First-principles data

Crystal, Space group, lab value, Theory, Mean atomic volume [Å³/atom]
LiScO2, "I4_1/amd, #141", -, r2SCAN, 10.1
monoclinic Bi3FeMo2O12, -, -, r2SCAN+U, 13.8
MnPdO4, P21/c, -, r2SCAN+U, 10.5
MgNi3O7, "P6_3, #173", -, r2SCAN, 10.0
Nb2Zn5Al, "P4/mmm, #123", -, r2SCAN, 14.9
Pd2Pt8As3Se5, P1, -, r2SCAN, 18.6
Bi2FeAlO6, Pc, -, r2SCAN+U, 11.9
TiPdAs, "P-62m, #189", -, r2SCAN+rVV10, 15.7
NiSeS, "P3m1, #156", -, r2SCAN+rVV10, 16.7
Hf8ReOs7, "Pm-3m, #221", -, r2SCAN, 17.1
Ag2HgGeS4, "I-4, #82", -, r2SCAN+rVV10, 22.8
Ti2NbTe6, "P-31m, #162", -, r2SCAN+D4, 27.6
TaSiO4, "C2/m, #12", -, HSE06, 9.6
YGe2Si6O, "R-3m, #166", -, r2SCAN, 19.6
PdCu2Te, "I4/mmm, #139", -, r2SCAN, 18.8
Tb4CoFeAlCrO12, "P-1, #2", -, r2SCAN+rVV10, 10.6
NH4Na2Tl3Be2InAlF14, P1, -, r2SCAN+rVV10, 12.5
WMo3O6, "R3, #146", -, r2SCAN+U, 12.0
NaCaN4, "P4/mmm, #123", -, PBEsol, 13.4
Cd2ZnBe7Te10, P-4m2, -, r2SCAN+rVV10, 25.2
AgI, "Fm-3m, #225", AgI (P6mm): volume = 34.45 Å³/atom (diffraction), optB86b-vdW, 28.0
NaBO2, "I-42d, #122", NaBO2 (R-3c): volume = 11.08 Å³/atom (diffraction), HSE06, 8.4
BiSb2Te4, "R-3m, #166", -, vdW-DF-cx, 31.5
Y3Ga3Cr2O12, "Ia-3d, #230", -, r2SCAN, 11.6
wurtzite-stannite Cu2ZnGeS4, "Pmn2_1, #31", -, HSE06, 18.9
TlSe, Fm-3m, TlSe (I4/mcm): volume = 28.02 Å³/atom (diffraction), r2SCAN, 27.2
β-HBO2, -, volume = 8.88 Å³/atom (diffraction), r2SCAN, 8.9
Ba4Cu4Sn19, "I-43m, #217", -, r2SCAN+rVV10, 29.5
CaGa3N3, "R3m, #160", -, r2SCAN, 12.7
BiTaO4, "C2/c, #15", BiTaO4 (Pnna): volume = 13.72 Å³/atom (diffraction), r2SCAN+rVV10, 13.7
Zn2Pt2SnO8, "Cmc2_1, #36", -, r2SCAN, 11.6
MgSnTe2, P4/mmm, -, r2SCAN+rVV10, 29.1